Calculated properties

formula & space group & system & functional & result & measured \\
\hline
ZrSiO$_{4}$ & R$\bar{3}$m, No. 166 & - & GGA-PBEsol & volume 9.4 Å³/atom & ZrSiO4 (I41/amd): volume 10.95 Å³/atom (diffraction) \\
Zr$_{2}$ScN & P6$_{3}$/mmc, No. 194 & - & SevenNet-0 (machine-learned potential) & shear modulus (Hill average) 27.79 GPa; Young's modulus (Hill average) 75.91 GPa; elastic constant C11 152.0 GPa; elastic constant C12 76.62 GPa; elastic constant C13 72.08 GPa; elastic constant C33 114.5 GPa & - \\
K$_{2}$Se$_{5}$ & C2/m, No. 12 & at 2 GPa & HSE & calculated smallest direct gap 1.886 eV; hole mass (harmonic mean over directions) 0.413 m_e & - \\
C7Cl5N & Pc & - & r2SCAN+rVV10 & volume 17.8 Å³/atom & - \\
Rb$_{2}$Al$_{2}$As$_{2}$O & C2/m, No. 12 & - & HSE & mean distance from the Al site to its first shell of neighbours 1.758 Å & - \\
InB2NSb2 & P3m1 & on the lattice of GaB2NSb2 & r²SCAN & density of states within about 0.2 eV of the Fermi level 0.065 states/eV per atom; shear modulus (Hill average) 67.40 GPa; Young's modulus (Hill average) 175.0 GPa; elastic constant C11 259.4 GPa; elastic constant C12 92.38 GPa; elastic constant C13 72.98 GPa & - \\
ilmenite-type ZnSnO3 & R-3 & -2% uniaxial strain along [0001] & PBEsol+D3 & hole mass (harmonic mean over directions) 2.318 m_e; energy relative to the unstrained cell 1.904 meV/atom; uniaxial stress, positive in tension -3.426 GPa & - \\
NbCo$_{2}$NiSi$_{5}$ & P3m1, No. 156 & at the lattice parameters of HfCo$_{2}$NiSi$_{5}$ & r²SCAN & density of states within about 0.2 eV of the Fermi level 0.232 states/eV per atom & - \\